{"formula": "CdIn4P4S", "sg": "R3m", "xc": "r2SCAN+rVV10", "magnetization M [Bohr magnetons per atom]": 0.00}
{"formula": "Gd2Ni3Si", "sg": "P6_3/mmc", "xc": "r2SCAN", "calculated bandgap [eV]": 0.00}
{"formula": "Zn17W18MoN36", "sg": "P-3m1", "xc": "r2SCAN", "calculated bandgap [eV]": 0.00}
{"formula": "Ba4Pd3(100)", "sg": "I-43d", "xc": "r2SCAN", "remark": "perhaps lowered by a distortion", "surface energy σ [J m⁻²]": 0.51}
{"formula": "Al2SnTe", "sg": "I-42d", "xc": "HSE06", "calculated bandgap [eV]": 1.64}
{"formula": "rock-salt magnesium telluride", "xc": "r2SCAN+rVV10", "shear modulus of elasticity [GPa]": 35.3, "tensile modulus [GPa]": 86.2}
{"formula": "GdMg2Rh(001)", "sg": "Cmcm", "xc": "r2SCAN", "surface energy σ [J m⁻²]": 0.93}
{"formula": "Al2IrO6", "sg": "P321", "xc": "r2SCAN, with faces that a learned potential relaxed and DFT didn't", "formation energy of a 5 nm nanoparticle from MLIP-relaxed slabs (no DFT relaxation) [eV per atom]": -1.981}
{"formula": "EuZn2Sn2", "sg": "P4/nmm", "case": "(112) surface", "xc": "r2SCAN", "r²SCAN adsorption energy E_ads of molecularly adsorbed NH3 [eV]": -0.92}
{"formula": "Ba8GaRh7F40", "sg": "P-1", "xc": "r2SCAN", "shear modulus of elasticity [GPa]": 29, "tensile modulus [GPa]": 74}
{"formula": "CaHo2ZrN4", "sg": "Fmm2", "case": "(111) surface", "xc": "r2SCAN", "surface energy σ [J m⁻²]": 1.48}
{"formula": "ZrPd6Au", "sg": "P4/mmm", "xc": "r2SCAN", "magnetization M [Bohr magnetons per atom]": 0.00}
{"formula": "CaDy2Te4", "sg": "C2/m", "xc": "r2SCAN", "remark": "4f levels left out", "calculated bandgap [eV]": 1.27}
{"formula": "Cd3ZnTe4", "sg": "I-42m", "xc": "the study of doping limits (r2SCAN+rVV10, against HSE06's band edges)", "n-type Fermi-level pinning position below the conduction band edge [eV]": -0.08, "p-type Fermi-level pinning energy above the valence-band maximum [eV]": -0.34, "min(n-type doping limit below CBM, p-type doping limit above VBM) [eV]": -0.34}
{"formula": "Zr4PdGa", "sg": "P4/mcc", "case": "(110) surface", "xc": "r2SCAN", "surface energy σ [J m⁻²]": 1.92}
{"formula": "TaW7", "sg": "Im-3m", "xc": "r2SCAN+rVV10", "volume per atom [Å³/atom]": 16.0}
{"formula": "Li4Ni3Sn(PO4)4", "sg": "Pm", "xc": "r2SCAN+U+rVV10", "volume per atom [Å³/atom]": 10.6}
{"formula": "chalcopyrite ZnSnP2", "sg": "I-42d", "xc": "DD-r2SCANH with spin-orbit coupling", "energy by which the lowest direct gap exceeds the band gap with the DD-r2SCANH functional [eV]": 0.00}
{"formula": "Cu2ZnSiO4", "sg": "Pc", "xc": "HSE06", "calculated minimum direct band gap [eV]": 2.03}
{"formula": "SrMg9Cu3", "sg": "C2/m", "xc": "r2SCAN", "E_form [eV per atom]": -0.04}
{"formula": "Ni2ZnSb(110)", "sg": "Fm-3m", "xc": "r2SCAN", "r²SCAN adsorption energy E_ads of molecularly adsorbed NH3 [eV]": -0.71}
{"formula": "InPS4", "sg": "I-4", "xc": "r2SCAN", "volume per atom [Å³/atom]": 25.0, "measured": "volume 23.87 Å³/atom (diffraction)"}
{"formula": "W4Cr5", "sg": "I4/mmm", "xc": "LDA", "shear modulus of elasticity [GPa]": 141, "tensile modulus [GPa]": 368}
{"formula": "CaSc2S4", "sg": "Pnma", "xc": "r2SCAN+rVV10", "volume per atom [Å³/atom]": 20.5, "measured": "volume 20.63 Å³/atom (diffraction)"}